Q: What does r²SCAN+rVV10 give for the (51-2) surface of AgMgGaSe3 (space group Cm)?
A: The E_surf is 0.5 J/m^2.

Q: What does DFT-r2SCAN give for Ni5Pd7 (space group C2/m)?
A: The magnetization M is 0.6 μB/atom.

Task: estimate the the study of adsorption in HSE06 (starting from r²SCAN's structures) result for Ni6MnO8(011) (space group Cmmm) (slab: large).
Answer: HSE06 adsorption energy of OH 0.82 eV

Task: estimate the DFT-r2SCAN result for Ba5Pd3(110) (space group C2/m).
Answer: E_ads(H) from r2SCAN -0.60 eV, E_ads(O) from r2SCAN -2.54 eV and hydrogen adsorption energy minus oxygen adsorption energy with the r2SCAN meta-GGA functional 1.95 eV

Task: estimate the r²SCANh result for LuBiO4 (space group P42_12).
Answer: computed min. direct gap 2.07 eV and ρ 9.92 g/cc

Q: What does band alignment in G0W0 (on r²SCAN's bands) give for MgCd2Te3(010) (space group Cc)?
A: The ionisation energy of the most stable surface (G₀W₀) is 6.64 eV and the E_vac − E_CBM (G_0W_0) is 4.11 eV.

Task: estimate the RPBE result for SrCu2Sn2(40-1) (space group C2/m) (remark: relaxed again to a volume 9% larger than its try's).
Answer: ΔE_H (RPBE) 0.23 eV, ΔE_S (RPBE) -1.24 eV and hydrogen adsorption energy minus sulfur adsorption energy calculated with the RPBE functional 1.47 eV

Q: What does r²SCAN+rVV10 give for Y4ZnTe3 (space group Cmmm)?
A: The formation enthalpy is -1.3 eV atom⁻¹.

Q: What does DFT-r2SCAN give for Na2VO3 (space group Pnma)?
A: The volume is 12 Å³/atom.

Task: estimate the DFT-HSE06 result for Zr7O11N2 (space group P1).
Answer: magnetization M 0.0 μB/atom

Task: estimate the r²SCAN+rVV10 result for NpTe3(010) (space group Cmcm).
Answer: E_surf 0.2 J/m^2

Q: What does derived from HSE06, and from the study of doping limits (r²SCAN, against HSE06's band edges) give for CuSbS (space group Pnma)?
A: The separation of the n-type and p-type Fermi-level pinning energies is 1.49 eV.

Task: estimate the DFT-r2SCAN result for a neutral S vacancy in ZnSc2S4 (space group Fd-3m) (S-rich).
Answer: E_f 3.0 eV

Task: estimate the DFT-r2SCAN result for BaCu4Ge2 (space group R-3m).
Answer: ρ 7.08 g/cc, energy above the convex hull of competing phases 48 meV per atom, atomization energy per atom 3.85 eV atom⁻¹ and Fermi-level density of states 0.33 per eV per atom

Task: estimate the r²SCAN+rVV10 result for InSbTe2 (space group R3m).
Answer: volume 33 Å³/atom

Q: What does the study of doping limits (r²SCAN+rVV10, against HSE06's band edges) give for Ag2CdSnTe2Se2 (space group Fmm2)?
A: The upper limit of the Fermi level under n-type doping, measured down from the CBM is 0.01 eV and the p-type Fermi-level pinning energy above the valence-band maximum is 0.01 eV.

Q: What does DFT-PBEsol give for B20 RuGe?
A: The shear modulus of elasticity is 90 GPa and the Young's modulus is 234 GPa.

Q: What does DFT-r2SCAN give for ZrTaBe4 (space group P6/mmm)?
A: The crystal elongation from the Wulff construction is 1, the flatness of the equilibrium crystal habit is 1.199, the ⟨γ⟩_Wulff is 2.63 J/m^2, the ΔEf (5 nm particle) is 0.031 eV atom⁻¹ and the Wadell sphericity of the Wulff polyhedron is 0.96.

Task: estimate the DFT-r2SCAN result for Y2ZnS4(121) (space group Pnma).
Answer: E_surf 0.7 J/m^2

In the lab, BaAl(BO3)F2 (P-62c) shows an optical gap of 7.52 eV (UV absorption edge).
Q: What does DFT-HSE06 give for BABF (BaAl(BO3)F2) (space group P6_3/m)?
A: The computed bandgap energy is 8.3 eV.

Task: estimate the DFT-HSE06 result for zinc metasilicate (ZnSiO3) (space group Ibam).
Answer: magnetization M 0.0 μB/atom

Task: estimate the HSE06 with spin-orbit coupling where it matters, at 300 K result for Ba3Ag2S4 (space group C2/m).
Answer: HSE06 hole DOS mass 2.30 m_e

Task: estimate the r²SCAN+rVV10 result for ordered Mg0.25Cd0.75Se(110) (space group Pmn2_1).
Answer: E_surf 0.5 J/m^2

Task: estimate the DFT-HSE06 result for Y2ZrO5 (space group Pnma).
Answer: computed bandgap energy 4.6 eV

Q: What does DFT-r2SCAN give for BaNd2CuO5 (space group P4/mbm)?
A: The K0 is 134 GPa.

Q: What does r²SCAN+rVV10 give for LiCdInSe3(100) (space group P2_1)?
A: The E_surf is 0.4 J/m^2.

Q: What does r²SCAN+rVV10 give for In4Se5S (space group C2/m)?
A: The formation enthalpy is -0.6 eV atom⁻¹.

Task: estimate the DFT-r2SCAN result for DyPdCu4(331) (space group F-43m).
Answer: E_surf 1.7 J/m^2

Q: What does DFT-r2SCAN give for Sr2Bi2Se5(100) (space group Pnma) (remark: on (100), next to Bi and Se)?
A: The DFT-r2SCAN energy of side-by-side H2 dissociation products is 1.15 eV.

Task: estimate the DFT-r2SCAN result for V4Ni5 (space group I4/mmm).
Answer: magnetization M 0.0 μB/atom

Task: estimate the DFT-HSE06 result for Bi2Mg4O9 (space group P-3c1).
Answer: computed min. direct gap 2.85 eV

Q: What does DFT-HSE06 give for ScSeI (space group Pmmn)?
A: The computed bandgap energy is 2.2 eV.